## Ba2Mg3CdGe4 in C222
HISS results
mean atomic volume: 24.5 Å^3/atom

## Ti2Ru2C3 in C2/m
MACE-MPA-0 (machine-learned potential) results
mean atomic volume: 10.8 Å^3/atom

## Mo3Cu2Al in P4/mmm
PBEsol results
mean atomic volume: 13.9 Å^3/atom

## Ca6CuAu2Bi3 in Immm
vdW-DF3-opt2 results
mean atomic volume: 26.3 Å^3/atom

## Ti2MoNbRu4 in P4/mmm
r²SCAN+D3(BJ) results
mean atomic volume: 14.7 Å^3/atom

## Hf2TiS2Se4 in P-3m1
rVV10 results
mean atomic volume: 23.6 Å^3/atom

## ordered TiS0.25Te1.75 in P3m1
rVV10 results
mean atomic volume: 27.4 Å^3/atom

## MgRh2In in Fm-3m
PBEsol+D3(BJ)-ATM results
mean atomic volume: 15.0 Å^3/atom

## LaBi2O4Br in P4/mmm, under uniaxial strain of -1.6% in the [100] direction
r²SCAN+D3(BJ)-ATM results
mean atomic volume: 18.2 Å^3/atom

## SiC in Pnnm, at 9 GPa
Tersoff (force field) results
mean atomic volume: 10.0 Å^3/atom
lab value: SiC (R3m) at ambient pressure: volume 10.35 Å³/atom (diffraction)

## AgHg2GaTe4 in I-42m
HSEsol results
mean atomic volume: 31.8 Å^3/atom

## Ti3Au in I4/mmm
PBEsol results
mean atomic volume: 16.2 Å^3/atom
lab value: Ti3Au (Pm-3m): volume 17.83 Å³/atom (diffraction)

## Ta5Co in Cmmm
PBEsol results
mean atomic volume: 16.4 Å^3/atom

## CoPd3 in P4/mmm
PBEsol results
mean atomic volume: 13.7 Å^3/atom

## Ta2NiAl3 in P63/mmc, external pressure of 5 GPa
HSE06 results
mean atomic volume: 14.2 Å^3/atom

## ordered ZnS0.25Se0.75 in P-4m2
SG4 results
mean atomic volume: 21.6 Å^3/atom

## BaBO3 in P1, at 4.5 GPa
MACE-MPA-0 (machine-learned potential) results
mean atomic volume: 14.8 Å^3/atom

## ordered InAs0.6Sb0.4 in I-4m2
PET-OMAD-S+D3(BJ) (machine-learned potential) results
mean atomic volume: 29.7 Å^3/atom

## ZrAlSe in P4/nmm
LDA results
mean atomic volume: 18.8 Å^3/atom

## ordered Sc0.5Al0.5N in P-4m2, external pressure of 4 GPa
r²SCANh results
mean atomic volume: 12.1 Å^3/atom

## Pd8Te in I4/mmm, under uniaxial strain of -2% in the [001] direction
r2SCAN results
mean atomic volume: 15.5 Å^3/atom

## Mg3Ca in Pm-3m
r2SCAN results
mean atomic volume: 26.9 Å^3/atom

## ordered Mg0.5Hg0.5GeTe2 in P2/m
PET-OMat-S (machine-learned potential) results
mean atomic volume: 27.7 Å^3/atom

## Ga4NAs3 in Amm2
GFN1-xTB (tight binding) results
mean atomic volume: 21.1 Å^3/atom

## ordered In0.5Al0.25Ga0.25P0.5Sb0.5 in Cm, biaxial ε∥ = -1.6%, (010) plane
HSE06 results
mean atomic volume: 26.5 Å^3/atom

## CuAgHgSnSe2Te2 in C2, biaxial ε∥ = +1.6%, (010) plane
r2SCAN results
mean atomic volume: 29.4 Å^3/atom

## C in Fd-3m, +3% biaxial strain in the (110) plane
PET-OMat-S+D3(BJ) (machine-learned potential) results
mean atomic volume: 6.0 Å^3/atom
lab value: unstrained C (Fd-3m): volume 5.67 Å³/atom (293 K, diffraction)

## ordered Zr0.5Ti0.5W2Mo3 in C2/m
PBEsol results
mean atomic volume: 15.8 Å^3/atom

## KBaSF in P4/nmm
r²SCAN+D4 results
mean atomic volume: 25.3 Å^3/atom

## CaGaN in P4/mmm
PET-MAD-S 1.6 (machine-learned potential) results
mean atomic volume: 16.2 Å^3/atom
lab value: CaGaN (P4/nmm): volume 16.05 Å³/atom (diffraction)

## L12 Pt3Sn in Pm-3m, -1% biaxial strain in the (001) plane
r2SCAN results
mean atomic volume: 16.2 Å^3/atom
lab value: unstrained Pt3Sn (Pm-3m): volume 16.00 Å³/atom (diffraction)

## Ga2AlN2P in Cm
HSE06 results
mean atomic volume: 13.6 Å^3/atom